DFT results

Q: What does HSE06 give for Ta8Pd intermetallic (#139) (at 3 GPa)?
A: The calculated band gap is 0.00 eV.

Q: What does HSE06 give for the niobium boride Nb3B4 (#71) (-2.4% biaxial strain in the (100) plane)?
A: The calculated band gap is 0.00 eV.
In experiments on unstrained Nb3B4 (Immm), the band gap is 0 eV (metallic, no gap).

Task: estimate the evGW@r²SCAN result for Cs2AgTlCl2F4 (#139).
Answer: calculated band gap 3.64 eV

Task: estimate the HSE06 result for FrNa2AsSe4 (I-42m).
Answer: calculated band gap 2.37 eV

Task: estimate the r²SCAN+SOC result for TiSn3S6Te2 (#156) (-1.5% uniaxial strain along [11-20]).
Answer: calculated band gap 0.00 eV

Q: What does HSE06 give for the lithium selenide LiSe (#64)?
A: The calculated band gap is 1.70 eV.

Task: estimate the r²SCAN50 result for the barium indium oxide Ba3In2O6 (#139) (+1% uniaxial strain along [110]).
Answer: calculated band gap 5.11 eV
As measured, unstrained Ba3In2O6 (tetragonal, I4/mmm) has a band gap of 2.8 eV (powder).

Q: What does PBEsol give for Ti3TaGe2 (P2/m)?
A: The calculated band gap is 0.00 eV.